compound	symmetry	case	functional	result	experiment
BiAlO3	R3m	-	HSE06 hybrid DFT	calculated band gap 4.01 eV	-
Ca2ZnWO6	P21/c	ion: Cu, by: interstitial, directions: 1	a search for hops corrected in HSE06 (with a learned potential, which alone relaxed some or all structures)	migration barrier for interstitial Cu along the easiest path, by HSE06 0.734 eV	-
CaAuSn	Imm2	-	r2SCAN meta-GGA	volume 24.0 Å³ per atom	CaAuSn (Pnma): volume 23.54 Å³/atom (diffraction)
barium azide	P21/m	-	HSE06 hybrid DFT	calculated band gap 5.10 eV	-
SrAg6O4	Pnna	-	r2SCAN meta-GGA	density 7.33 g/cm³; energy above competing phases 2 meV/atom; cohesive energy 3.47 eV/atom	-
Zn2TeO5	C2/c	-	HSE06+D3	volume 10.9 Å³ per atom	-
AcAu4Zn6	P-6m2	-	r2SCAN meta-GGA	formation energy -0.42 eV per atom	-
CaLaGaMoO6	Pc	-	r2SCAN+U	density 6.10 g/cm³; energy above competing phases 22 meV/atom	-
YHfZr2N4	R3m	-	r2SCAN meta-GGA	shear modulus 155 GPa; Young's modulus 384 GPa	-
WO(SO4)2	P21/c	-	r2SCAN+rVV10	calculated band gap 2.62 eV	-
Bi24InGa7O48	Cm	-	r2SCANh	formation energy -1.38 eV per atom	-
ZrTi2Ga5	I4/mmm	-	r2SCAN meta-GGA	density 6.85 g/cm³; energy above competing phases 17 meV/atom; cohesive energy 4.20 eV/atom; states at Fermi level 0.43 per eV per atom	-
AsS2	C2	-	rev-vdW-DF2	formation energy -0.13 eV per atom	-
rock-salt zirconium monoboride(100)	-	-	the study of adsorption in HSE06+D4 (starting from r2SCAN's structures)	adsorption energy of CO by HSE06+D4 -2.935 eV	-
In31SnN32	Pm-3m	-	r2SCAN meta-GGA	formation energy 0.08 eV per atom	-
monazite-type strontium selenate	-	-	r2SCAN meta-GGA	volume 14.6 Å³ per atom	volume 14.52 Å³/atom (diffraction)
Sc2ZrCo	Pnma	-	DFT (PBEsol)	magnetic moment 0.00 μB per atom	-
Co3Ni5	Cmmm	-	r2SCAN meta-GGA	magnetic moment 1.16 μB per atom	-
alpha-bismuth oxide	-	start: r²SCAN	GW (G0W0@r2SCAN)	calculated band gap 3.48 eV	band gap 2.8 eV (approximate)
BiScO4	Cmmm	-	r2SCAN meta-GGA	volume 12.9 Å³ per atom	-
V2Ga5(001)	P4/mbm	-	r2SCAN meta-GGA	work function 3.69 eV	-
La3Ga5ZrO14	P321	-	r2SCAN (on a learned potential's structures, which DFT didn't relax again where its forces were small, with any size correction from that potential's own relaxations)	migration barrier for interstitial H in all three directions 0.602 eV	-
wurtzite-derived Zn2PN3	-	-	r2SCAN meta-GGA	volume 10.4 Å³ per atom	-
Sc2SnTe4	R-3m	-	HSE06 hybrid DFT	calculated band gap 0.91 eV	-
Li2W2O7	P-1	(001) surface	the study of adsorption in HSE06+D4 (starting from r2SCAN's structures)	adsorption energy of OH by HSE06+D4 2.45 eV	-
cubic scandium fluoride	-	-	r2SCAN meta-GGA	formation energy -4.26 eV per atom	formation enthalpy -1629.2 kJ/mol (298 K)
MgCoO2	P21/m	-	r2SCAN+U+rVV10	shear modulus 106 GPa; Young's modulus 267 GPa	-
Ag4P2S7	C2/c	-	the study of doping limits (r2SCAN, against HSE06's band edges)	n-type doping limit below the conduction-band bottom 1.73 eV	-
Ti4N	Cmmm	-	r2SCAN meta-GGA	density 4.68 g/cm³; energy above competing phases 32 meV/atom; cohesive energy 5.54 eV/atom; states at Fermi level 0.51 per eV per atom	-
As4Se4	P21/c	-	r2SCAN+D4	bulk modulus 12 GPa	-
Zr8CO3	C2/m	-	DFT (PBEsol)	magnetic moment 0.00 μB per atom	-
Mg3Au4Zn	Im-3m	-	r2SCAN meta-GGA	volume 17.0 Å³ per atom	-